Computed values

Bi3SbTe6 [Pm, monoclinic]; PET-OMat-S+D3(BJ) (machine-learned potential); formation energy from the elements: -0.20 eV atom⁻¹
θ-Al2O3 [C2/m], (100) surface, 5.7 Å film; PBEsol; calculated VBM–CBM gap: 4.28 eV; vs expt.: bulk Al2O3 (θ, C2/m): band gap = 7.4 eV
α-Ga2O3 [R-3c], (10-11) surface, 6.2 Å film; PBEsol; CBM depth below vacuum: 5.10 eV; vs expt.: Ga2O3 (β): electron affinity = 4 eV (bulk)
ordered Ga0.2Al0.8P0.6As0.4 [Imm2, orthorhombic], (1 0 0) surface, 7.9 Å thick; revPBE (remark: doubtful: it includes the strain energy of another functional's geometry); E_surf: 0.69 J/m^2
MnPdGe [P-62m], (10-10) surface, 4.1 Å film; MACE-MPA-0 (machine-learned potential); E_surf: 1.17 J/m^2
KNa2AuO2 [Pnnm], neutral O vacancy, 24-atom cell; PBE; calculated largest eigenvalue gap in the neighborhood of the Fermi level: 1.544 eV; calculated highest occupied to lowest unoccupied eigenvalue gap: 1.544 eV
Ag, (001) film, about 10 Å thick, with Au for the outermost Ag; RPBE; DOS within ~0.2 eV of E_F: 0.277 states/eV per atom
PtTe2 [P-3m1]; r²SCAN+rVV10 (remark: doubtful); DOS within ~0.4 eV of E_F: 0.348 states/eV per atom
ordered W0.5Mo0.5SeTe [Pmn2_1, orthorhombic], 2D sheet, 2 layers thick; PBE+D3(BJ); mean nearest-neighbor separation: 2.615 Å; thickness between the outermost atoms: 10.79 Å; average interlayer spacing: 6.828 Å
orthorhombic PbO; PBE+D3(BJ); formation energy from the elements: -1.12 eV atom⁻¹; vs expt.: formation enthalpy = -217.3 kJ/mol (at 298 K)
ordered Al0.875Ga0.125Te0.375Se0.375S0.25 [Pm, monoclinic]; r²SCAN+D3(BJ); ρ_calc: 3.717 g/cm3; mean nearest-neighbor separation: 2.462 Å; unit-cell edge length a: 6.611 Å; lattice parameter b: 3.826 Å; c: 16.65 Å; conventional unit-cell parameter β: 90.87 deg
RhCoNiAl3 [Immm, orthorhombic]; PBEsol; DOS within ~0.4 eV of E_F: 0.515 states/eV per atom; spin polarization near the Fermi level: 3.64 %; maximum local spin moment: 0.472 μ_B
Mg2CdCl6 [P-31m]; PBE+D3(BJ); calculated VBM–CBM gap: 4.24 eV
high-temperature tetragonal NbPO5; HSE03; calculated VBM–CBM gap: 4.55 eV
wurtzite AlN [P6_3mc, hexagonal], (10-10) surface, 16.2 Å thick; PBEsol; E_surf: 2.32 J/m^2
rock-salt TiC [Fm-3m], neutral Ti vacancy, 32-atom cell; PBEsol; DOS within ~0.4 eV of E_F: 0.245 states/eV per atom
PdAu2 [I4/mmm]; PBE; formation energy from the elements: -0.07 eV atom⁻¹
La2O3 [P-3m1, trigonal]; PET-MAD-S 1.6 (machine-learned potential); volume per atom: 16.3 Å3/atom; vs expt.: La2O3 (Ia-3): volume = 18.62 Å³/atom (diffraction)
AuInSeTe [R3m, rhombohedral], (11-20) surface, 9.1 Å thick; PBE; mean nearest-neighbor separation: 2.621 Å; z_max − z_min of the slab's atomic positions: 8.196 Å; shortest interatomic contact: 2.591 Å
MnBi2Te4 [R-3m, rhombohedral], 2D sheet, 2 layers thick; LDA (remark: not the ground state); maximum local spin moment: 4.588 μ_B
Ta2NbC3 [Immm, orthorhombic], (0 0 1) surface, 4.8 Å thick; RPBE; E_vac − E_F: 3.78 eV
Ga2NAs [R3m, rhombohedral]; PBEsol; unit-cell edge length a: 3.581 Å; c: 18.38 Å
Cs2TaCl6 [Fm-3m, cubic]; r2SCAN; unit-cell edge length a: 10.36 Å; vs expt.: a = 10.329 Å (cubic K2PtCl6-type, 300 K, powder XRD)
ordered WS1.5Se0.5 [P3m1, trigonal], vanadium at the tungsten position (next to 6 S), 25% V doping; PBE+D3(BJ) (remark: doubtful: the moment doesn't fit the electron count, so bands are partly filled on this k-mesh); net μ_spin per cell: 0.766 μ_B; maximum local spin moment: 0.708 μ_B
TaMoS2Se2 [P-6m2, hexagonal], niobium at the tantalum position (NbTa), 1/4 substitution; r²SCAN+D3(BJ) (remark: doubtful: the cells may differ in a second way, such as a distortion that only some of them made, so their differences needn't come from the stated change); DOS within ~0.4 eV of E_F: 0.405 states/eV per atom
HfZr2N3 [P-3m1, trigonal], tin at the hafnium position (SnHf), 1/4 substitution; PET-OMat-S (machine-learned potential); substitution energy: 6.08 eV
AuZnGa [P31m, trigonal]; PBEsol; DOS within ~0.4 eV of E_F: 0.278 states/eV per atom
Hf2Pd, film, in (100) orientation,, t ≈ 8 Å, outermost Pd atoms replaced with Au; r²SCAN+D3(BJ); DOS within ~0.2 eV of E_F: 0.836 states/eV per atom
zinc-blende GaN [F-43m, cubic], aluminum at the gallium position (AlGa), 1/16 substitution; PBE0; calculated largest eigenvalue gap in the neighborhood of the Fermi level: 3.865 eV; calculated highest occupied to lowest unoccupied eigenvalue gap: 3.865 eV; vs expt.: undoped GaN (cubic, F-43m): band gap = 3.3 eV
2H-SiC, (10-10) surface, 13.4 Å thick hydrogen-passivated film; PBE; CBM depth below vacuum: 2.30 eV
MgGeO3 ilmenite, (0001) surface, 9.2 Å thick; HSEsol; ionization potential (IP): 7.15 eV
ordered In0.25Ga0.75Se [Cm, monoclinic]; PET-MAD-S 1.6+D3(BJ) (machine-learned potential); volume per atom: 25.7 Å3/atom